Computed values

r²SCAN gives a neutral Ca vacancy (VCa) in Ca6Mg2N (Fm-3m, cubic) (36-atom cell, μ_i = μ_i(pure element)) a defect formation energy of 1.41 eV. PBEsol gives a neutral S vacancy (Vac_S) (site 1 of 10) in S5V3 (P1, triclinic) (32-atom supercell, V-rich conditions) a defect formation energy of 1.04 eV. r²SCAN gives Cd replacing Au (CdAu) in AuGe2Zr (C2/m, monoclinic) (substitution level 1/8) a substitutional energy of -0.05 eV. PBEsol predicts that ULa2O6 (P-3m1) has a mean atomic volume of 14.2 A^3/atom. PBEsol gives a (100)-oriented surface of Co3Cu3Ni (I4mm, tetragonal) (slab thickness = 6.2 Å) an average nearest-neighbor distance of 2.385 angstrom, a slab thickness between the outermost nuclei of 4.926 angstrom and a smallest interatomic separation of 2.314 angstrom. rev-vdW-DF2 gives Ir3Sc4 (R-3m, rhombohedral) (remark: doubtful: it includes the strain energy of another functional's geometry) a ΔE_f of -0.92 eV/atom. HSE06 predicts that a (100)-oriented surface of Ni2Zr5 (C2/c, monoclinic) (slab thickness = 7.6 Å) (remark: doubtful: it includes the strain energy of another functional's geometry) has an E_surf of 1.90 J m⁻². PBEsol predicts that AlIn3P4 (Cmce, orthorhombic) (remark: doubtful: the cell and its end members may not have kept one structure) has a mixing enthalpy with respect to P63/mmc AlP and P63/mmc InP of 39.56 meV atom⁻¹. HSE06 gives a (11-20)-oriented surface of RbS2Sc (R-3m, rhombohedral) (slab thickness = 7.6 Å) an electron affinity of 1.80 eV. r²SCAN predicts that a (010)-oriented surface of N5Ti3Zr2 (Immm, orthorhombic) (slab thickness = 8.8 Å) has a theoretical band-gap energy of 0.00 eV. r²SCAN predicts that Ag4AlAu5 (P4/mmm, tetragonal) has a density of states within about 0.2 eV of the Fermi energy of 0.256 states/eV per atom. HSE06 gives MgHgPbSiP4 (I-4) (remark: doubtful) a m_e* of 0.13 m_e. r²SCAN gives a (100)-oriented film of Hf2ScZn9 (roughly 8 angstroms thick, using the ordered phase's crystallographic axes, outermost zinc atoms replaced by silver) a theoretical band-gap energy of 0.00 eV. PET-OMAD-S (machine-learned potential) predicts that CdGeP2 (Cm, monoclinic) has a mean atomic volume of 22.7 A^3/atom. In the lab, CdGeP2 (I-42d) shows a volume of 22.15 Å³/atom (diffraction). PBEsol predicts that a neutral Co vacancy in YCo2Si2 (I4/mmm) (25-atom cell) has a density of states within about 0.4 eV of the Fermi energy of 0.569 states/eV per atom. HSEsol predicts that NbPtAg3Pd (Pm) has a theoretical band-gap energy of 0.00 eV.